DFT results

We ran HSE06 on CeLa4P5 (space group I4/m) and found that its computed band-gap energy is 0.1 eV.
When Au4Zn5Al (space group C2/m) is calculated with r2SCAN, the C11 is 148 GPa, the C12 is 120 GPa, the C13 is 106 GPa, the C22 is 167 GPa, the C23 is 83.4 GPa and the C33 is 160 GPa.
When PrTl (space group Pm-3m) is calculated with r2SCAN, the Re(ε) at 633 nm is -5.1 and the imaginary part of the relative permittivity at 633 nm is 25.
We ran r2SCAN on Mg3N2 (space group P6_3/mmc) and found that its computed smallest valence-to-conduction band separation at the same k-point is 1.94 eV. In experiments on Mg3N2 (Ia-3), the band gap is 2.8 eV.
When AuGd4LiO8 (space group Cmmm) is calculated with r2SCAN, the electron effective mass along c is 0.96 m₀ and the m_e* along a is 0.96 m₀.
When BaCuGa4Pt2 (space group R-3m) is calculated with r2SCAN, the ε_2^inter(0.5 eV) is 65, the ε_2^inter(0.75 eV) is 33, the ε_2^inter(1 eV) is 19, the ε_2^inter(1.25 eV) is 17, the ε_2^inter(1.5 eV) is 16 and the ε_2^inter(2 eV) is 13.
We ran r2SCAN on As5Ba2Pd3 (space group Ibam) and found that its density of states at the Fermi level is 0.46 per eV per atom.
When Ba3SrAg2 (space group C2/m) is calculated with r2SCAN, the mean atomic volume is 46 Å3/atom.
We ran r2SCAN on Ba2CdF6 (space group Immm) and found that its CBM effective mass is 0.61 m₀.
When N4Na2NpU (space group P2/m) is calculated with r2SCAN, the heat of formation is -1.2 eV atom⁻¹.
We ran r2SCAN+U on Ba4Bi3FeO12 (space group Im-3m) and found that its intensity reflection coefficient at 450 nm is 21 %, its intensity reflection coefficient at 550 nm is 20 %, its intensity reflection coefficient at 633 nm is 19 % and its intensity reflection coefficient at 650 nm is 19 %.
We ran r2SCAN on SrAgGe (space group Imm2) and found that its C44 is 29.8 GPa, its C55 is 44.0 GPa and its C66 is 25.8 GPa.
We ran r2SCAN+rVV10 on C13H10Br2FNO (space group P-1) and found that its average Bader charge of C is 0.19 e, its average Bader charge of H is 0.16 e, its average Bader charge of O is -1.17 e, its average Bader charge of N is -1.36 e, its average Bader charge of Br is -0.40 e and its average Bader charge of F is -0.69 e.
We ran r2SCAN on GaPt4Sb3Sr2 (space group P-4m2) and found that its maximum ρλ over the transport axes is 26.8 ×10⁻¹⁶ Ω m².
We ran r2SCAN+U on AsCdCuHO5 (space group Pnma) and found that its energy above the convex hull is 0.0 meV atom⁻¹ and its crystal density is 5.58 g cm⁻³.
We ran r2SCAN on N3Na4Os (space group Cc) and found that its ⟨V_Bader⟩(Na) is 9.5 Å³, its ⟨V_Bader⟩(Os) is 25.9 Å³ and its ⟨V_Bader⟩(N) is 21.5 Å³.
We ran r2SCAN+rVV10 on C8H14O5 (space group P2_1) and found that its electron effective mass m_e* at 5° to [10−1] is 1.0 m₀, its electron effective mass along b is 2.5 m₀ and its electron effective mass m_e* at 25° to [101] is 4.7 m₀.
We ran r2SCAN+U on MnO3Ti (space group R-3c) and found that its CBM effective mass is 1.20 m₀.
When Nb2Ta8Zr (space group C2/m) is calculated with r2SCAN, the average Bader charge of Zr is 0.93 e, the average Bader charge of Ta is -0.15 e and the average Bader charge of Nb is 0.13 e.
When Ba2O6SbZn (space group R-3m) is calculated with r2SCAN, the electric field gradient V_zz at Sb is 1.00 ×10²¹ V/m², the Sb quadrupolar asymmetry parameter η_Q is 0.03, the abs(C_Q) for Sb is 13.2 MHz and the position of the highest-frequency peak in the antimony NQR spectrum is 3.95 MHz.
When CaGe2Pt (space group Cmcm) is calculated with r2SCAN, the Pt–Ge nearest-neighbor distance is 2.44 Å and the Ca–Ge nearest-neighbor distance is 3.25 Å.
When Heusler InPt2Sc is calculated with r2SCAN, the number of 5p electrons per indium atom in filled states is 2.4 and the occupied In 5p band centre relative to E_F is -3.91 eV.
When Ag2Zn3 (space group R-3m) is calculated with r2SCAN, the heat of formation is 0.0 eV atom⁻¹.
When AgPd4Rh (space group Fddd) is calculated with r2SCAN, the PDOS(E_F) of rhodium 4d orbitals per eV per atom of Rh is 1.20, the PDOS(E_F) of palladium 4d orbitals per eV per atom of Pd is 0.61 and the PDOS(E_F) of silver 4d orbitals per eV per atom of Ag is 0.15.
When Np2AmO6 (space group P-3m1) is calculated with r2SCAN+U, the magnetic moment on the neptunium atom is 2.61 μ_B and the magnetic moment on the americium atom is 4.98 μ_B.
We ran r2SCAN on InZn4Zr5 (space group P4/mmm) and found that its ⟨V_Bader⟩(Zr) is 17.3 Å³, its ⟨V_Bader⟩(Zn) is 19.7 Å³ and its ⟨V_Bader⟩(In) is 25.7 Å³.
We ran r2SCAN on Zr6CoSn2 (space group P-62m) and found that its PDOS(E_F) of zirconium 4d orbitals per eV per atom of Zr is 1.00, its PDOS(E_F) of cobalt 3d orbitals per eV per atom of Co is 0.75, its PDOS(E_F) of tin 5s orbitals per eV per atom of Sn is 0.010 and its PDOS(E_F) of tin 5p orbitals per eV per atom of Sn is 0.22.
We ran r2SCAN on Be8PtV3 (space group P3m1) and found that its magnetic moment on the platinum atom is 0.04 μ_B.
When CdK2O4Zr (space group P2/m) is calculated with r2SCAN, the average Bader charge of K is 0.82 e, the average Bader charge of Cd is 1.24 e, the average Bader charge of Zr is 2.61 e and the average Bader charge of O is -1.37 e.
When CdBr2·2H2O (space group C2/m) is calculated with r2SCAN+rVV10, the electric field gradient V_zz at Cd is -2.40 ×10²¹ V/m², the Cd quadrupolar asymmetry parameter η_Q is 0.48, the electric field gradient V_zz at O is -16.4 ×10²¹ V/m², the O quadrupolar asymmetry parameter η_Q is 0.60, the abs(C_Q) for O is 10.2 MHz and the position of the highest-frequency peak in the oxygen NQR spectrum is 2.87 MHz.
When NiTiAsO6 (space group P-31c) is calculated with r2SCAN+U, the magnetic moment is 0.0 μ_B/atom.
When FeNbSe2 (space group P2_1/c) is calculated with r2SCAN+rVV10, the shear modulus μ is 20.6 GPa, the elastic modulus is 53.0 GPa, the Poisson ratio (ν) is 0.29, the crystal density is 6.28 g cm⁻³, the K is 34.2 GPa and the universal anisotropy index A^U is 14.